Computed values

According to HSE, HfCaLi2O4 in P2/c has a theoretical minimum direct band gap of 6.43 eV. In experiments on V2CoO6 (P-1), the volume is 11.04 Å³/atom (diffraction). According to r²SCAN+U, V2CoO6 in C2 has a mean atomic volume of 17 Å³/atom. According to r²SCAN, MnUB4 in Pbam has a heat of formation of -0.6 eV per atom. According to r²SCAN, Mn6VGe6 in Immm has a mean atomic volume of 14 Å³/atom. At the r²SCAN+rVV10 level, HgFr4Sb2 in R-3m shows a theoretical E_gap of 0.7 eV. According to GGA-PBE, CrAgNaO4 in I-4 has a volumetric mass density of 3.25 g/cm^3 and an energy of cohesion of 4.40 eV per atom. According to r²SCAN, GdCuSi in P-6m2 (element: H) has an average binding energy Eb of the hydrogen filling the structure of 0.26 eV. At the r²SCAN+U level, CuCrO3 in Pnma shows a heat of formation of -1.4 eV per atom. At the r²SCAN level, OsGd2H6 in Fm-3m shows a volumetric mass density of 8.93 g/cm^3, a formation energy ΔEcp relative to the most competing phases of 66 meV/atom, an energy of cohesion of 3.89 eV per atom and a density of states at the Fermi level of 0.35 per eV per atom. At the r²SCAN level, U2O2Cl5 in Cmcm shows a volumetric mass density of 4.64 g/cm^3, a formation energy ΔEcp relative to the most competing phases of -16 meV/atom and an energy of cohesion of 5.16 eV per atom. According to r²SCAN+U, Fe4B6O13 in P1 has a total magnetic moment per atom of 0.0 μB/atom. At the r²SCAN+rVV10 level, U3RaRb4O12 in Cm (nonmagnetic calculation) shows a mean atomic volume of 19 Å³/atom. At the r²SCAN level, In2NiBa in Cmcm shows a heat of formation of -0.4 eV per atom. According to HSE, AsSeS in Fdd2 has a theoretical E_gap of 1.9 eV. At the GGA-PBE level, ordered In0.5Al0.5F2 in C2 shows a theoretical minimum direct band gap of 4.27 eV. According to GGA-PBE, Cr5Si3B in P6_3/mcm (nonmagnetic calculation) has a modulus of rigidity of 132 GPa and a Young's modulus (Y) of 333 GPa. According to r²SCAN, NaGeB3 in Pm has a heat of formation of -0.1 eV per atom. According to G0W0 with spin-orbit coupling, YSCl in Pmmn has a theoretical E_gap of 4.8 eV. According to r²SCAN, Li2GaAlO4 in C2/m has a volumetric mass density of 4.31 g/cm^3, a formation energy ΔEcp relative to the most competing phases of 29 meV/atom and an energy of cohesion of 5.18 eV per atom. According to r²SCAN+rVV10, RbOH·4H2O in Imm2 has a total magnetic moment per atom of 0.0 μB/atom. According to r²SCAN+rVV10, HgP2N4 in I-4 has a volumetric mass density of 6.40 g/cm^3, a formation energy ΔEcp relative to the most competing phases of 79 meV/atom and an energy of cohesion of 4.14 eV per atom. According to r²SCAN, CrKP2Se7 in C2 has a total magnetic moment per atom of 0.0 μB/atom. According to r²SCAN, Eu2CN2F2 in P-3m1 (remark: the magnetic order is undecided) has a total magnetic moment per atom of 2.0 μB/atom. According to r²SCAN, ZnIr4Mn2Mg in P4/mmm has a total magnetic moment per atom of 0.0 μB/atom.